DFT results

## ZnCr2F6 [P21/c]
r2SCAN results
ΔE$_f$: -2.6 eV atom⁻¹

## K$_4$Ni$_3$O$_7$ [C2, No. 5]
r²SCAN+U results
ΔE$_f$: -1.2 eV atom⁻¹

## K$_5$Te$_3$ [I4/m, No. 87]
PBE results
magnetic moment per atom: 0.0 Bohr magnetons per atom

## CsScCl$_3$ [P6$_3$/mmc, No. 194]
r2SCAN results
maximum local moment m$_{max}$: 0.31 μ_B
saturation magnetic polarisation J$_s$: 0.00 T
magnitude of the spin polarisation of the Fermi-level density of states: 0.0 %
energy of the lowest non-ferromagnetic order relative to the ferromagnetic state: -13 meV per magnetic atom

## La$_9$Cu$_2$S$_8$ [R$\bar{3}$m, No. 166]
r2SCAN results
ρ: 5.74 g/cm^3
formation energy ΔE$_{cp}$ relative to the most competing phases: 14 meV/atom
cohesive energy per atom: 5.58 eV atom⁻¹
density of states at the Fermi energy: 0.64 per eV per atom

## LiMn$_2$TeO$_6$ [Pc, No. 7]
PBE results
ΔE$_f$: -1.5 eV atom⁻¹

## NbO2F [P3m1]
r2SCAN results
bulk modulus B$_0$: 87 GPa
expt.: NbO2F (alloy, Pm-3m): bulk modulus = 24.8 GPa (synchrotron X-ray diffraction in a diamond anvil cell)

## Cs$_5$KO$_2$F$_2$ [P1, No. 1]
HSE06 results
calculated energy band gap: 2.4 eV

## TiO [P$\bar{6}$2m, No. 189]
PBEsol results
phonon-limited resistivity along the most conductive direction at 300 K: 23.67 uOhm cm
electrical resistivity anisotropy ratio (max/min): 1.00
resistivity due to phonon scattering at 77 K, calculated with Ziman's formula: 1.47 uOhm cm
phonon-limited TCR at 300 K: 0.46 % per K
electron momentum relaxation time at 300 K (Drude model): 48.8 fs
PBEsol plasma energy: 2.06 eV

## MnV$_2$O$_7$ [Cmmm, No. 65]
r²SCAN+U results
magnetic moment per atom: 0.0 Bohr magnetons per atom

## inverse spinel CuFe2O4 [Imma]
r²SCAN, by a search for non-collinear orders results
net magnetic moment (non-collinear calculation): 1.00 μB per formula unit

## LaZr$_4$Zn$_8$ [P6/mmm, No. 191]
r2SCAN results
ΔE$_f$: -0.3 eV atom⁻¹

## LiTiSbO$_5$ [P$\bar{1}$, No. 2]
r2SCAN results
ρ: 4.48 g/cm^3
formation energy ΔE$_{cp}$ relative to the most competing phases: 109 meV/atom
cohesive energy per atom: 5.17 eV atom⁻¹

## FeN$_2$ [Pnnm, No. 58]
r2SCAN results
ΔE$_f$: 0.2 eV atom⁻¹

## SrEuCo4P4 [P4/mmm]
r2SCAN results
ΔE$_f$: -0.9 eV atom⁻¹

## DyBi2O4Cl [P4/mmm]
HSE06 results
remark: 4f levels left out
calculated energy band gap: 2.4 eV